Calculated properties

We ran r²SCAN on Ta2AsP (Imm2) (-2% biaxial strain in the (001) plane) and found that its DOS near EF (about ±0.2 eV) is 0.118 states/eV per atom, its elastic strain energy is 16.16 meV atom⁻¹ and its average in-plane normal stress (+ tensile, − compressive) is -7.889 GPa.
We ran r²SCAN on Cr₂MgO₄ (I4₁/amd, tetragonal) and found that its CBM effective mass is 0.93 m0.
When wurtzite-derived orthorhombic SnZnN₂ (Pna2₁, orthorhombic) is calculated with SevenNet-0 (machine-learned potential), the atomic volume is 14.0 Å³/atom.
We ran rigid-ion Morse (force field) on SnGeO4 (Pmn21) and found that its atomic volume is 10.6 Å³/atom.
When Sr (Im-3m) (-0.8% biaxial strain in the (001) plane) is calculated with r²SCAN, the calculated Eg is 0.00 eV. Measurements on unstrained Sr (fcc, Fm-3m) find a band gap of 0 eV (a metal, no gap).
We ran MACE-MPA-0 (machine-learned potential) on CoIrRu (P3m1, trigonal) and found that its E_f is 0.10 eV per atom.
We ran GFN1-xTB (tight binding) on wurtzite GaAs (P63mc) and found that its elastic stiffness c44 is 23.48 GPa, its ν_VRH is 0.272, its empirically predicted hardness HV is 4.457 GPa, its isotropic aggregate VP is 4.345 km s⁻¹, its polycrystalline transverse sound velocity is 2.432 km s⁻¹ and its θD from the mean sound velocity is 279.2 K. In experiments on GaAs (F-43m), the Poisson's ratio is 0.25, the longitudinal speed of sound is 5.24 km/s and the transverse speed of sound is 3.35 km/s (single crystal, 300 K, piezoelectrically active shear mode). In experiments on GaAs (cubic, F-43m), the Knoop hardness is 750 kgf/mm² (298 K). In experiments on GaAs (zincblende, F-43m), the Debye temperature is 344 K (300 K).
When fluorite-type Sn₂Pt ((001)-plane biaxial strain: -2.4%) is calculated with LDA, the atomic volume is 21.4 Å³/atom. As measured, unstrained Sn2Pt (Fm-3m) has a volume of 22.25 Å³/atom (diffraction).